Computed values

## Fe5PdNi6 in No. 71
SevenNet-l3i5 (machine-learned potential) results
ΔHf: -0.09 eV per atom

## Ga2B2N3As in No. 156, under an applied pressure of 4 GPa
rev-vdW-DF2 results
reflectance at 589 nm: 59.97 %
refractive index at 589 nm: 1.192
imaginary refractive index (589 nm): 2.665
refractive index at 193 nm: 1.368
imaginary refractive index (193 nm): 1.664

## disilicon hexaiodide in No. 148
evGW0@r²SCAN results
calculated VBM–CBM gap: 5.38 eV

## PbBi2S4 in No. 166, -3% biaxial strain parallel to (0001)
vdW-DF-C09 results
calculated VBM–CBM gap: 0.64 eV

## VMo4Sn in No. 65, under an applied pressure of 6 GPa
rev-vdW-DF2 results
average DOS within approximately ±0.2 eV of the Fermi level: 0.985 states/eV per atom

## MnZnCd2In3 in No. 12
PBEsol+DMFT results
largest long-lived d-shell local moment in the paramagnetic state: 3.457 μB
maximum instantaneous local moment of a d shell: 3.594 μB

## RbLiPtF6 in No. 162
SCAN+rVV10 results
remark: doubtful: it includes the strain energy of another functional's geometry
ΔE relative to the P312 configuration: 594.5 meV atom⁻¹

## C2H7N3O2 in No. 2, under an applied pressure of 4 GPa
PET-OMat-S+D3(BJ) (machine-learned potential) results
volume: 6.9 A^3/atom
expt.: C2H7N3O2 (P-1) at ambient pressure: volume 7.98 Å³/atom (293 K, diffraction)

## Cs2SnBrCl3I2 in No. 8
r2SCAN results
ΔHf: -1.54 eV per atom

## C2H4N2S2 in No. 14
r2SCAN results
remark: doubtful: it includes the strain energy of another functional's geometry
ΔHf: 0.01 eV per atom

## RuAl2 in I4/mmm, +1% uniaxial strain along [001], other dimensions held
SG4 results
calculated VBM–CBM gap: 0.00 eV
expt.: unstrained RuAl2 (Fddd): band gap 0.3 eV (polycrystal, 95% dense, Arrhenius fit of resistivity above 500 K)

## Ag2PdO2 in Immm, +2% biaxial strain in the (010) plane
LDA results
remark: without LO-TO splitting
ω_max(Γ): 480 cm⁻¹

## Pt5CuP in No. 123
LDA results
volume: 14.4 A^3/atom

## Mn3Co4Pd in P-4m2
rev-vdW-DF2 results
magnetic moment per atom: 0.31 Bohr magnetons per atom

## TlI-type tin(II) sulfide, +2% biaxial strain parallel to (010)
HSE06 results
calculated VBM–CBM gap: 1.17 eV
expt.: unstrained SnS (orthorhombic, Pnma): band gap 1.07 eV (ceramic)

## Hf3TiPt6 in Amm2
r²SCAN+rVV10 results
remark: doubtful: it includes the strain energy of another functional's geometry
ΔHf: -1.15 eV per atom

## Mn2MoN in P-6m2
BLYP results
average DOS within approximately ±0.2 eV of the Fermi level: 1.106 states/eV per atom
mean Fermi velocity ⟨vF⟩: 2.412 10⁵ m/s
spin polarization near the Fermi level: -16.11 %
largest single-site spin moment (m_max): 0.614 μB

## ScGaAl2N4 in No. 1
rMS-RPBEl results
remark: doubtful: it includes the strain energy of another functional's geometry
ΔHf: -1.04 eV per atom

## BeCAs2 in I-42d
HSE06 results
calculated min. direct gap: 0.193 eV

## MgLaLuO4 in Aem2, at 2 GPa
HSE06@PBE results
calculated min. direct gap: 5.920 eV

## MnCo3 in No. 123
MACE-MPA-0 (machine-learned potential) results
C44: 134.3 GPa
Poisson's ratio (Voigt–Reuss–Hill average): 0.328

## Rh3CuAl2 in No. 156
r2SCAN results
mass density: 8.707 g/cm3
average nearest-neighbour interatomic distance: 2.517 Å
a: 2.764 Å
c: 12.28 Å
avg. NN distance at the Rh site (12 neighbors): 2.703 Å

## Au4Ge in No. 125
r2SCAN results
remark: doubtful: two programs disagree under PBEsol
refractive index at 193 nm: 1.317

## Hf2Fe2Ir2InGa in No. 115
r2SCAN results
mass density: 14.16 g/cm3
average nearest-neighbour interatomic distance: 2.686 Å
a: 4.413 Å
c: 12.50 Å
avg. NN distance at the In site (8 neighbors): 2.734 Å

## Ca3In2O6 in No. 139, under an applied pressure of 3 GPa
PBEsol results
volume: 14.1 A^3/atom

## Ru2CoSi in F-43m, on the lattice of Fe2CoSi
HSEsol results
magnetic moment per atom: 0.99 Bohr magnetons per atom

## Au2ZnGeS4 in No. 31
PET-OMAD-S (machine-learned potential) results
incompressibility: 40 GPa

## Cu2GeO3 in Imm2
r2SCAN results
ΔHf: -0.97 eV per atom

## Ca2AgCuS2F2 in No. 115
AM05 results
volume: 15.7 A^3/atom

## Nb2PtPd3 in Pmm2
vdW-DF-cx results
average DOS within approximately ±0.2 eV of the Fermi level: 0.628 states/eV per atom

## Sr3V2Se7 in No. 139
PBEsol+DMFT results
largest long-lived d-shell local moment in the paramagnetic state: 1.190 μB
maximum instantaneous local moment of a d shell: 2.073 μB
quasiparticle mass renormalisation: 2.132

## Nb6W in C2/m
r2SCAN results
volume: 17.6 A^3/atom